{"formula": "MnAlGe", "sg": "Pmmn", "case": "spins parallel", "xc": "r²SCAN", "magnetic moment [μB per atom]": 0.80, "measured": "MnAlGe (P4/nmm): net moment 0.567 μB/atom (extrapolated to 0 K, by magnetisation measurements, on a single crystal)"}